Calculated properties

Au3Ti2 (P4/nmm, no. 129) by DFT-HSE06 -> calculated band gap 0.00 eV
TaAlCa2O6 (Fm-3m, no. 225) by DFT-HSE06 -> calculated band gap 5.21 eV
Ta3HfC4 (Pmmm) by DFT-HSE06 -> calculated band gap 0.00 eV
ZnMgSSe (R3m, no. 160), external pressure of 0.5 GPa by HISS -> calculated band gap 3.21 eV
ordered MgS0.4Te0.6 (I-4m2, no. 119), sheared by +1.8% between the [110] and [001] axes by DFT-HSE06 -> calculated band gap 3.11 eV
AgCsPo (P4/nmm, no. 129) by WC -> calculated band gap 0.38 eV
ramsdellite TiO2, same cell size and shape as ZrO2 by HISS+SOC -> calculated band gap 5.04 eV; vs measured: TiO2 (TiO2(B)): band gap 3.0 eV (n-type)
GaInS2Se (Cmc21, no. 36) by HSE06+D3(BJ) -> calculated band gap 2.44 eV
PtIrW2 (Cmmm, no. 65) by HSE12s -> calculated band gap 0.00 eV
TlK2RbBr4 (P2/m, no. 10), +3.6% biaxial strain in (001), no Poisson relaxation by GLLB-SC -> calculated band gap 6.63 eV
Ga2B3P5 (Imm2) by DFT-HSE06 -> calculated band gap 0.88 eV
KHBr2 (R-3m, no. 166), -2.4% [1-100] uniaxial strain by TPSSh -> calculated band gap 5.58 eV
InSe (C2/m, no. 12), (100) in-plane biaxial strain of -0.75% by DFT (LDA) -> calculated band gap 1.08 eV; vs measured: InSe (phase not stated): band gap 1.27 eV (single crystal, n-type, long-wavelength photoresponse cut-off, photocurrent spectrum cut-off)
Al2In3Sc3N8 (P2/m, no. 10), -1% [010] uniaxial strain by DFT-HSE06 -> calculated band gap 3.15 eV
Fr3CsPt2H4 (Amm2), +1.5% biaxial strain in the (100) plane by DFT-PBEsol -> calculated band gap 1.27 eV
RuNiAgAl2 (I4mm), +2.25% biaxial strain in the (001) plane by LDA (VWN) -> calculated band gap 0.00 eV
AlPS2TeSe (P1, no. 1), SL with (m, n) = (2, 2) by GW (G0W0@HSE06) -> calculated band gap 2.52 eV
beta-HgS (F-43m), +1% uniaxial strain along [001] by HSEsol -> calculated band gap 0.32 eV; vs measured: HgS (F-43m): optical gap 0.54 eV (film, absorption edge from transmission and reflection)
chalcopyrite MgSiP2 (I-42d, no. 122) by DFT-HSE06 -> calculated band gap 2.03 eV; vs measured: band gap 2.2 eV
In8PAs3Sb4 (R3m, no. 160) by DFT-HSE06 -> calculated band gap 0.00 eV
Cu2MgTe2 (R-3m, no. 166) by HSE12s -> calculated band gap 1.57 eV
SnGa2CdO6 (P-3m1, no. 164) by HSE06+D3(BJ) -> calculated band gap 0.79 eV
NbCsNa2O4 (I-42m, no. 121), (001) in-plane biaxial strain of -3% by HISS -> calculated band gap 6.24 eV
AlMgTlCl6 (P312, no. 149) by vdW-DF2 -> calculated band gap 4.20 eV